Calculations on TaC [P-62m] with r²SCAN yield a volume of 12 Å³ per atom. Experiment gives TaC (Fm-3m) a volume of 11.04 Å³/atom (diffraction). With PBE, we obtain for NaBiS2 [R-3m] (remark: doubtful: it includes the strain energy of another functional's geometry) an energy relative to the P4/mmm structure of -100.5 meV/atom. With PBE+D3(BJ), we obtain for Ga2TeSe [P-3m1] (+1% equibiaxial strain in (0001)) an energy relative to the unstrained cell of 1.407 meV/atom and a mean in-plane stress, positive in tension of 0.915 GPa. With r²SCAN, we obtain for half-Heusler MnPtSn [F-43m] a calculated band gap of 0.0 eV. Calculations on LaGdCu2O4 [C2/m] with PBE yield a net magnetic moment of 0.9 μB per atom. With LDA, we obtain for hexagonal CuSe a density of states within about 0.4 eV of the Fermi level of 0.311 states/eV per atom. Calculations on Ga4AlN5 [I-4m2] (-1.5% equibiaxial strain in (100)) with SevenNet-l3i5 (machine-learned potential) yield a volume of 11 Å³ per atom. Calculations on BaSrRu2O6 [Amm2] (uniaxial strain ε = +1% along [001]) with PW91 yield a calculated band gap of 0.0 eV.